Calculated properties

At the GGA-PBE level, TiSiO4 in P2 (remark: doubtful) shows a hole mass (harmonic mean over directions) of 2.320 m_e. According to GGA-PBE, a free-standing 2D crystal of SnPbSeS2 (remark: doubtful) has a work function of 6.34 eV. At the GGA-PBEsol level, an Au dopant on an Ag site (Au_Ag) in rocksalt silver chloride (substituted fraction x = 1/16) shows a lattice constant a of 5.466 Å, a mean distance from the doped site to its 6 nearest neighbours of 2.775 Å and a change in volume per atom of 1.207 %. According to PBE+D3, In4GaAsPSb3 in Cm has an energy of mixing from In4GaAs2Sb3 and In4GaP2Sb3 in the Cm structure of 0.166 meV/atom. At the vdW-DF-C09 level, Sn2PbBaO6 in I-42m shows a theoretical widest gap near the Fermi level of 0.994 eV and a theoretical gap between filled and empty levels of 0.994 eV. According to GGA-PBE, a (110) slab of AlRu2Ta in P4/mmm (thickness t = 8.7 Å) (remark: doubtful: it includes the strain energy of another functional's geometry) has a surface energy of 2.35 J/m2. At the GGA-PBEsol level, the (010) surface of CoNiGeSi in Pmc21 (5.8 Å film) shows a mean distance to the nearest neighbour of 2.243 Å, a distance between the film's outermost nuclei of 4.494 Å and a shortest distance between two atoms of 2.211 Å. At the GGA-PBE level, the (100) surface of FeCo2Ni2 in C2/m (7.1 Å film) shows a net magnetic moment of 1.52 μB/atom. According to GGA-PBE, a (010) slab of M'-yttrium tantalate (thickness t = 16.3 Å) (remark: doubtful: it includes the strain energy of another functional's geometry) has a surface energy of 0.54 J/m2. At the r²SCAN level, La2RbCsSi8 in C2 shows a density of states within about 0.4 eV of the Fermi level of 0.228 states/eV per atom. At the GGA-PBEsol level, a Zn dopant on an Au site (Zn_Au) in Sn2In2Au in Aea2 (25% Zn-doped) shows a density of states within about 0.4 eV of the Fermi level of 0.439 states/eV per atom. According to GGA-PBE, Al substituting for Ge in W2MoGeSi5 in P1 (1 in 4) (remark: doubtful: it includes the strain energy of another functional's geometry) has a substitution energy of -0.81 eV. At the WC level, WSiC2 in R3m (remark: doubtful: it includes the strain energy of another functional's geometry) shows a formation energy of 0.29 eV/atom. At the PW91 level, a (11-20) slab of GeSi5 in P3m1 (7.8 Å thick hydrogen-passivated film) shows an electron affinity of 3.53 eV. According to GGA-PBEsol, a (11-20) slab of Cd2SeTe in P3m1 (thickness t = 4.4 Å) has a mean distance to the nearest neighbour of 2.614 Å, a distance between the film's outermost nuclei of 2.982 Å and a shortest distance between two atoms of 2.566 Å. Experiment gives CaSe (Fm-3m) an electron affinity of 2.32 eV (temperature dependence of conductivity and thermionic emission). According to GGA-PBEsol, a (001) slab of rocksalt calcium selenide in Fm-3m (thickness t = 5.9 Å) has an electron affinity of 2.61 eV. According to MACE-MPA-0 (machine-learned potential), LiCo2 in P63/mmc has a formation energy of 0.16 eV/atom. At the GGA-PBE level, TiSi2TaC4 in P3m1 shows a lattice constant a of 3.226 Å and a lattice constant c of 10.81 Å. According to PET-MAD-S 1.6 (machine-learned potential), Si2CGe in P3m1 has a volume of 15.1 Å³/atom. At the GGA-PBEsol level, a vanadium dopant on a Cd site in CdMgTe2 in R3m (14.3% vanadium-substituted, +0.75% equibiaxial strain in (0001) ∥ cubic {111}) shows a lattice constant a of 4.613 Å, a lattice constant c of 22.17 Å, a mean distance from the doped site to its 4 nearest neighbours of 2.706 Å and a change in volume per atom of -0.198 %. According to r²SCAN, the (100) surface of TiTaGe2Si2 in C2 (8.5 Å film) has a density of states within about 0.2 eV of the Fermi level of 0.508 states/eV per atom. At the GGA-PBEsol level, the (0001) surface of Cu2ZrP2 in P-3m1 (12.2 Å film) shows a density of states within about 0.2 eV of the Fermi level of 0.187 states/eV per atom. According to GGA-PBEsol, a (110) slab of KCsSiF6 in F-43m (thickness t = 12.1 Å) has an electron affinity of 1.17 eV. At the GGA-PBE level, Pb substituting for In in AlIn in P4/mmm (1 in 16) (remark: doubtful) shows a substitution energy of 0.17 eV.